Calculated properties

Formula, Symmetry, Method, Remark, Result, expt.
AgFeO2, I-42d, r²SCAN+U, -, maximum local moment m_max 3.70 μ_B; saturation magnetisation μ_0M_s 0.00 T; energy of the lowest non-ferromagnetic order relative to the ferromagnetic state -263 meV per magnetic atom, -
Ti3V2Fe4Sn3, P-3m1, DFT-r2SCAN, the magnetic order is undecided, maximum local moment m_max 2.64 μ_B; saturation magnetisation μ_0M_s 0.00 T; abs(P(E_F)) 0.0 %, -
La2Co2Br, P-6m2, DFT-r2SCAN, the magnetic order is undecided, maximum local moment m_max 1.71 μ_B; saturation magnetisation μ_0M_s 0.24 T; abs(P(E_F)) 41 %; energy of the lowest non-ferromagnetic order relative to the ferromagnetic state 3 meV per magnetic atom, -
CeNiP, P6_3/mmc, DFT-r2SCAN, -, maximum local moment m_max 0.88 μ_B; saturation magnetisation μ_0M_s 0.22 T; abs(P(E_F)) 65 %; energy of the lowest non-ferromagnetic order relative to the ferromagnetic state 9 meV per magnetic atom, -
L21 Ni2MnSb, -, DFT-r2SCAN, -, maximum local moment m_max 3.86 μ_B; saturation magnetisation μ_0M_s 0.92 T; abs(P(E_F)) 20 %, saturation moment per atom = 0.925 μB (low-temperature magnetization)
Heusler Co2MnSi, Fm-3m, DFT-r2SCAN, -, maximum local moment m_max 3.08 μ_B; saturation magnetisation μ_0M_s 1.34 T; abs(P(E_F)) 100 %; energy of the lowest non-ferromagnetic order relative to the ferromagnetic state 182 meV per magnetic atom, "ordered moment = 3.57 μB (Heusler, for Mn), saturation magnetisation = 1.282 T (bulk)"
Mg2NiCo2Se5, I-4m2, DFT-r2SCAN, the magnetic order is undecided, maximum local moment m_max 2.34 μ_B; saturation magnetisation μ_0M_s 0.20 T; abs(P(E_F)) 96 %, -
Cr2O, C222, DFT-r2SCAN, -, maximum local moment m_max 2.57 μ_B; saturation magnetisation μ_0M_s 0.00 T; energy of the lowest non-ferromagnetic order relative to the ferromagnetic state -644 meV per magnetic atom, -